PBEsol gives manganese silicon nitride (space group Pna21) a volume of 10.4 Å³/atom. In the lab, MnSiN2 (Pna21) shows a volume of 10.83 Å³/atom (diffraction).
AM05 predicts that AlCoLa2O6 (space group P4/mmm) (remark: doubtful: the k-mesh, or the interpolation on it, may be too coarse) has a spin polarisation near the Fermi level of -52.15 % and a largest spin moment on one atom of 0.221 μB.
PBEsol gives MoN2Ti (space group P4/mmm) a volume of 9.6 Å³/atom.
rigid-ion Morse (force field) predicts that GeO8SiZr2 (space group I-4) (under biaxial strain of +2% in the (100) plane) has an energy relative to the unstrained cell of 10.45 meV/atom and a mean in-plane stress, positive in tension of 7.672 GPa.
PBEsol predicts that Cd2HgTe3 (space group I-4m2) ((001) biaxial strain, ε_∥ = -2.4%, ε_⊥ = 0) has a lowest optical phonon at the zone centre (negative if imaginary) of 18.32 cm⁻¹.
r2SCAN gives Co6MgSi6 (space group P6/mmm) a density of states within about 0.4 eV of the Fermi level of 0.387 states/eV per atom.
WC gives sodium indate (space group R-3m) (at 20 GPa) a computed smallest direct gap of 2.743 eV. Measurements on NaInO2 (rhombohedral delafossite, R-3m) at ambient pressure find a band gap of 3.9 eV (powder, diffuse reflectance spectroscopy).
PET-OMat-S (machine-learned potential) predicts that beta-molybdenum disilicide (space group P6222) has a formation energy of -0.45 eV/atom. As measured, MoSi2 (phase not stated) has a formation enthalpy of -31.4 kcal/mol (298 K, listed as formation energy).
HSE06 gives Mg3ZnS4 (space group R-3m) (at 6 GPa) a computed smallest direct gap of 3.394 eV.
CHGNet 0.3.0 (machine-learned potential) gives KLaO6Zr2 (space group Pmma) (under biaxial strain of +0.75% in the (001) plane) an energy relative to the unstrained cell of 1.025 meV/atom and a mean in-plane stress, positive in tension of 1.487 GPa.
MACE-MPA-0 (machine-learned potential) gives PtS2Se2Ta (space group C2/m) (remark: doubtful: it includes the strain energy of another functional's geometry) a formation energy of -0.50 eV/atom.
PBE predicts that SbFeO3 (space group R3m) has an electron effective mass of 3.16 m_e.